DFT results

formula  space group  case  method  result  experiment
InSe  -  2D sheet  HSE06@PBE  valence band maximum below the vacuum level 5.79 eV  -
RbMnVO4  R-3  -  PBE+U  length of lattice vector a 5.301 Å; unit-cell parameter c 30.19 Å  -
Sn2CGe  P6_3mc  -1% biaxial strain in the (0001) plane  DFT-r2SCAN  electronic DOS in a window of about ±0.2 eV centered on the Fermi energy 0.198 states/eV per atom  -
Ga5AlN6  P3m1  -  HSE06@PBE  calculated band gap Eg 3.46 eV  -
Ba2GaSbO6  P4/mmm  -  DFT-r2SCAN  lowest zone-center optical phonon frequency (negative if imaginary) 91.17 cm-1  -
CSiO4  P63  -  DFT-PBEsol  length of lattice vector a 4.502 Å; unit-cell parameter c 7.934 Å; mass density 2.482 g/cm^3; mean NN distance 1.414 Å  -
ordered InP0.2As0.8  Cm  -1.5% biaxial strain in the (001) plane  HSEsol  calculated Eg^dir 0.488 eV  -
RhAuSn2  P-3m1  -  PW91  electronic DOS in a window of about ±0.2 eV centered on the Fermi energy 0.474 states/eV per atom; average Fermi velocity 7.751 10⁵ m/s  -
SrScB4C4  P4/m  -  DFT-PBEsol  length of lattice vector a 5.342 Å; unit-cell parameter c 3.580 Å; mass density 3.638 g/cm^3; mean NN distance 1.753 Å; shortest bond length from Sc to its first coordination sphere 2.665 Å; longest center-to-vertex distance in the Sc coordination polyhedron 2.720 Å  -
rock-salt TiN  Fm-3m  -  GFN1-xTB (tight binding)  atomic volume 9.2 Å3/atom  volume = 9.51 Å³/atom (diffraction)
LiY4Cr3Sn4  P6_3mc  -  DFT-PBE  net magnetization 1.04 Bohr magnetons per atom  -
ordered Mg0.4Zn0.6Se0.2Te0.8  Imm2  -  PET-MAD-S 1.6 (machine-learned potential)  Voigt–Reuss–Hill shear modulus 19.96 GPa; Hill Young's modulus EH 51.94 GPa  -
SrPbRu2O6  Pmn2_1  -  SevenNet-l3i5 (machine-learned potential)  bulk modulus K 165 GPa  -
CuTlF4  R-3m  -  SevenNet-l3i5 (machine-learned potential)  bulk modulus K 65 GPa  -
Zr4Ti2NbMoSi8  Cm  -  rSCAN  electronic DOS in a window of about ±0.4 eV centered on the Fermi energy 0.452 states/eV per atom  -
Hf2ZrO6  P-3m1  -  DFT-PBE  atomic volume 11.0 Å3/atom  -
AuCu3-type LaTl3  -  -  LDA+SOC  electronic DOS in a window of about ±0.2 eV centered on the Fermi energy 0.577 states/eV per atom; average Fermi velocity 4.977 10⁵ m/s  -
In2B3N5  Fmm2  -  rev-vdW-DF2  longest center-to-vertex distance in the In coordination polyhedron 2.063 Å  -
WO3  Pm-3m  +1% biaxial strain in the (001) plane  DFT-PBE  atomic volume 14.4 Å3/atom  unstrained WO3 (P21/c): volume = 13.22 Å³/atom (diffraction)
ScBCO  -  2D sheet  HSE03  calculated Eg^dir 1.001 eV  -
GeSi3O8  P2/m  -2.4% uniaxial strain along [100]  rigid-ion Morse (force field)  atomic volume 8.5 Å3/atom  -
GeSiN2O  Cm  +3% uniaxial strain along [010]  DFT-PBE  longest center-to-vertex distance in the Ge coordination polyhedron 1.864 Å; ⟨ε⊥⟩ -0.709 %  -
Sr2PtPd3As4  Cm  -1.2% biaxial strain in the (001) plane  DFT-PBE  electronic DOS in a window of about ±0.2 eV centered on the Fermi energy 0.440 states/eV per atom; E_strain 2.832 meV per atom; half-trace of the in-plane stress tensor (compression negative) -1.844 GPa  -
PbBi  Pm-3m  -  SevenNet-0 (machine-learned potential)  heat of formation 0.05 eV/atom  -
Co2Si  Pnma  spins ferromagnetic  r²SCAN+rVV10  net magnetization 0.52 Bohr magnetons per atom  -
LaY3O6  P3m1  -  DFT-r2SCAN  orientationally averaged effective hole mass (harmonic average) 1.172 m_e  -
In3SbSe3Te3  Pm  on the lattice of Bi3SbSe3Te3  DFT (LDA)  calculated band gap Eg 0.00 eV  -
ordered W0.5Mo0.5Se2  -  2D sheet  DFT-PBE  valence band maximum below the vacuum level 5.18 eV  -
KBiTi2O6  Amm2  -  LAK  orientationally averaged effective hole mass (harmonic average) 1.584 m_e  -
ordered Mg0.375Zn0.625O  P3m1  P3m1 order with 38% unlike pairs  DFT-HSE06  calculated band gap Eg 3.16 eV  -
CdCl2-type NiCl2  R-3m  -  LDA+U  maximum site-projected spin moment 1.608 μB  ordered moment = 2.11 μB (for Ni)
LiCdPO4  I-4  -  GW (G0W0@PBE)  calculated band gap Eg 5.49 eV  -